Na5NpO6 (C2/m): theory against experiment

Volume. Calculations give 12.83 Å³/atom with r²SCAN, 12.49 Å³/atom with r2SCAN+D3(BJ)+SOC, 13.46 Å³/atom with PBE, 12.92 Å³/atom with PBEsol, 12.72 Å³/atom with PET-OMat-S+D3(BJ) (machine-learned potential), 12.9 Å³/atom with the RPA on the volume (on PBEsol's orbitals) and 12.24 Å³/atom with PBEsol+D3(BJ)+SOC. In the lab it is 13.07 Å³/atom (298 K, diffraction).